Computed values

C6F4I2 (P21/c), -2% biaxial strain in the (001) plane by rVV10 → volume 17.1 Å³/atom [measured: unstrained C6F4I2 (P21/c): volume 17.39 Å³/atom (180 K, diffraction)]
Co4CuIn3 (P3m1) by PBEsol → volume 14.5 Å³/atom
wurtz-stannite Cu2MgS4Si by SevenNet-l3i5 (machine-learned potential) → volume 19.0 Å³/atom [measured: volume 18.83 Å³/atom (293 K, diffraction)]
Mg5SSeTe3 (R3m), +1.2% uniaxial strain along [1-100] by r2SCAN → volume 29.9 Å³/atom